crystal, symmetry, measured, theory, computed band gap [eV]
Ba2YInTe5, Cmc21, "band gap 1.36 eV (powder, diffuse reflectance)", r2SCAN0, 2.35